Calculated properties

We ran r2SCANh on MgCdS2 [R3m] and found that its computed minimum direct energy gap is 3.022 eV. We ran rSCAN on Hg1 Mg3 O4 [P-6m2, no. 187] and found that its computed minimum direct energy gap is 0.291 eV. We ran hybrid DFT (HSE06) on Al2 Se2 Te1 [I41md, no. 109] (pressurized to 8 GPa) and found that its computed minimum direct energy gap is 2.765 eV. We ran evGW0@PBEsol on Al1 In2 N3 [I-4m2, no. 119] ((001) plane strained biaxially by +1.5%) and found that its computed minimum direct energy gap is 1.197 eV. When Hg4 Pb1 Se4 Te1 [I-4m2, no. 119] is calculated with HISS, the computed minimum direct energy gap is 0.774 eV and the hole eff. mass (directional harmonic avg.) is 0.213 m0. We ran DFT (LDA) on NOClF4 [I4cm] (at 4.5 GPa) and found that its computed minimum direct energy gap is 2.284 eV. We ran HISS on La1 O1 S1 [Cmce, no. 64] and found that its computed minimum direct energy gap is 3.602 eV. We ran HISS on Cu1 F1 Se1 Sr1 [P4/nmm, no. 129] ([110] axis strained uniaxially by -2%) and found that its computed minimum direct energy gap is 2.972 eV, its total energy per atom referenced to zero strain is 1.586 meV atom⁻¹ and its uniaxial stress (tension positive) is -1.403 GPa. As measured, Cu1 F1 Se1 Sr1 (P4/nmm) has an optical gap of 2.8 eV (at an unstated temperature, by optical transmission, on a film). We ran DFT (r2SCAN) on Ga1 In1 Te2 [I4/mcm, no. 140] (remark: doubtful: this method may have relaxed the cell to another structure than the given one) and found that its computed minimum direct energy gap is 0.289 eV. We ran hybrid DFT (HSE06) on Cs1 H2 Rb1 S2 [Pm, no. 6] and found that its computed minimum direct energy gap is 4.137 eV. We ran r2SCAN+SOC on Cd1 Pb4 S3 Se2 [I4mm, no. 107] and found that its computed minimum direct energy gap is 0.448 eV. We ran DFT (LDA) on RbCuS [I4/mmm] and found that its computed minimum direct energy gap is 1.609 eV. When Cd3 Cl2 I1 N1 [Pm, no. 6] is calculated with rVV10, the computed minimum direct energy gap is 0.640 eV. When clausthalite (lead selenide) is calculated with HSE12, the computed minimum direct energy gap is 0.930 eV. In experiments on PbSe (Fm-3m), the smallest direct gap is 0.29 eV (rocksalt, 300 K, direct). When Au1 Mg1 Rb1 S2 [Cmme, no. 67] is calculated with HISS+SOC, the computed minimum direct energy gap is 3.177 eV. When C5H3ClN2O2 [P1] (at 6 GPa) is calculated with DSH, the computed minimum direct energy gap is 4.567 eV. We ran DD-r2SCANH on Cs2 O2 Zn1 [I4/mmm, no. 139] and found that its computed minimum direct energy gap is 4.944 eV. We ran hybrid DFT (HSE06) on tetragonal rutile tin dioxide and found that its computed minimum direct energy gap is 2.839 eV. Measurements on it find a band gap of 3.5 eV (approximate). When Mg3Zn2Se5 [I-4m2] is calculated with hybrid DFT (HSE06), the computed minimum direct energy gap is 2.951 eV. We ran hybrid DFT (HSE06) on Au1 Cs2 F1 [Cmcm, no. 63] and found that its computed minimum direct energy gap is 0.655 eV. We ran DD-RSH-CAM on H2 K1 P1 [Imm2, no. 44] and found that its computed minimum direct energy gap is 4.119 eV. When Mg2SnSiN4 [I-42m] (at 8 GPa) is calculated with DD-RSH-CAM, the computed minimum direct energy gap is 4.211 eV. When Ca3BBiO3 [P63/mmc] is calculated with hybrid DFT (HSE06), the computed minimum direct energy gap is 2.581 eV. When Au1 Cs2 Na1 O1 [P4/mmm, no. 123] is calculated with WC, the computed minimum direct energy gap is 0.648 eV. When Cl4 H2 Na1 Rb1 [I422, no. 97] is calculated with DFT (r2SCAN), the computed minimum direct energy gap is 5.655 eV. We ran HISS on Cs1 I4 K2 Na1 [P2/m, no. 10] and found that its computed minimum direct energy gap is 4.938 eV, its hole eff. mass (directional harmonic avg.) is 1.098 m0, its isotropic shear modulus μ (Hill approximation) is 5.69 GPa, its E_VRH is 14.66 GPa, its Poisson's ratio ν_H in the Hill approximation is 0.288 and its longitudinal wave velocity of the polycrystalline aggregate is 2.389 km s⁻¹. We ran DD-RSH-CAM on Al5Sb3As2 [Cm] and found that its computed minimum direct energy gap is 1.993 eV. We ran HSE12 on In2 Li1 P1 S2 [I-4m2, no. 119] and found that its computed minimum direct energy gap is 2.448 eV. We ran hybrid DFT (HSE06) on Al1 Na1 Se2 [C2/c, no. 15] and found that its computed minimum direct energy gap is 3.583 eV. When C4 Ca1 N4 Pb1 S4 [C2, no. 5] is calculated with DSH, the computed minimum direct energy gap is 4.901 eV. We ran evGW0@PBEsol on InGa2AlAs4 [Pmm2] and found that its computed minimum direct energy gap is 1.248 eV. We ran DD-PBE0 on Ga2 In1 P3 [P3m1, no. 156] ((0001) plane strained biaxially by -1.6%) and found that its computed minimum direct energy gap is 1.594 eV.